Computed values

VTaO<sub>4</sub> (Cmmm)
functional: GGA-PBE
remark: doubtful: it includes the strain energy of another functional's geometry
formation energy: -2.71 eV/atom

Hf<sub>2</sub>InKO<sub>6</sub> (P4/mmm)
functional: r²SCAN
lattice parameter a: 4.067 Å
unit cell dimension c: 8.087 Å
density: 7.533 g cm⁻³
⟨d<sub>NN</sub>⟩: 2.177 Å
minimum first-shell coordination distance d<sub>min</sub> of In: 2.651 Å
maximum first-shell In–neighbour separation r<sub>max</sub>: 2.876 Å

rock-salt CaS
functional: AM05
remark: without LO-TO splitting
top zone-centre optical mode: 223 cm⁻¹
experiment: highest zone-centre phonon = 232 cm⁻¹ (infrared spectroscopy)

Sn<sub>5</sub>C<sub>3</sub> (P-43m)
functional: vdW-DF-C09
V/N: 20.7 A^3/atom

B2 ZnAu (Pm-3m), sheared by +4.5% between the [001] and [110] axes
functional: PBE+D4
mean density of states in a window of roughly ±0.2 eV centred on E<sub>F</sub>: 0.237 states/eV per atom
average Fermi velocity: 14.95 10⁵ m/s
strain-induced change in total energy: 6.590 meV per atom
τ<sub>shear</sub>: 2.861 GPa

SnO (P4/nmm), on the lattice of PbO
functional: r2SCAN+rVV10
elastic stiffness constant C<sub>33</sub>: 12.16 GPa
elastic stiffness constant C<sub>44</sub>: 18.28 GPa
Hill-averaged Poisson ratio: 0.113

MgZn2O3 (P3m1)
functional: RPBE
remark: doubtful: it includes the strain energy of another functional's geometry
formation energy: -1.68 eV/atom

Ca<sub>2</sub>NH (P-3m1), sheared by +3% between the [11-20] and [1-100] axes
functional: r²SCAN
theoretical E<sub>g</sub>: 1.85 eV

hexagonal Ge<sub>2</sub>Sb<sub>2</sub>Te<sub>5</sub>, (0001)-plane biaxial strain: -2.4%, cell clamped out of plane
functional: LDA
strain-induced change in total energy: 11.89 meV per atom
average of the two in-plane principal stresses (tension taken as positive): -2.801 GPa

Pt2Mo-type MoNi2 (Immm)
functional: PET-MAD-S 1.6 (machine-learned potential)
V/N: 12.0 A^3/atom

MgTi2O4 (Fd-3m)
functional: HSE
highest spin moment of any atom: 0.649 μB

Bi2Te3-type In2Te3 (R-3m)
functional: LDA
mean density of states in a window of roughly ±0.2 eV centred on E<sub>F</sub>: 0.296 states/eV per atom